Computed values

r2SCAN gives TaW<sub>2</sub>Mo (No. 10) (+2% uniaxial deformation along [010]) an electronic density of states near the Fermi level (within about 0.2 eV) of 0.357 states/eV per atom, a mean magnitude of the group velocity on the Fermi surface of 7.799 10⁵ m/s, a strain energy per atom of 6.149 meV/atom and a uniaxial stress (+ tensile, − compressive) of 6.143 GPa.
PBE+U gives NaCaCoF6 (C2/c) a net spin moment of 0.44 μB/atom.
PET-OMat-S (machine-learned potential) predicts that LaAlSi (No. 109) (biaxial ε<sub>∥</sub> = +1%, (001) plane) has a lowest Γ-point phonon frequency excluding acoustic modes (imaginary reported as negative) of 101.7 cm⁻¹.
PBEsol gives HgP<sub>2</sub> (No. 96) a ΔE<sub>f</sub> of 0.00 eV/atom.
PET-OMAD-S (machine-learned potential) gives InBSb<sub>2</sub> (No. 160) (remark: without LO-TO splitting) a maximum zone-center phonon frequency (no LO-TO splitting) of 517 cm⁻¹.
PBE gives Be<sub>4</sub>ReGa (No. 216) (+2% uniaxial deformation along [111]) an electronic density of states near the Fermi level (within about 0.2 eV) of 0.521 states/eV per atom.
PET-OMAD-S (machine-learned potential) predicts that orthorhombic CaCl<sub>2</sub> (No. 58) has a mean atomic volume of 27.7 Å³/atom. In experiments on CaCl2 (Pnnm), the volume is 28.09 Å³/atom (diffraction).
PBE predicts that SiC (Pmma) has a ρ of 3.017 g/cm^3, a mean NN distance of 1.862 Å, a lattice parameter a of 2.823 Å, a lattice parameter b of 2.584 Å, a length of lattice vector c of 12.10 Å and an average nearest-neighbor distance at the 4-coordinate C site of 1.666 Å. When SiC (phase not stated) is measured, the density is 3.21 g/cm³ (platelets).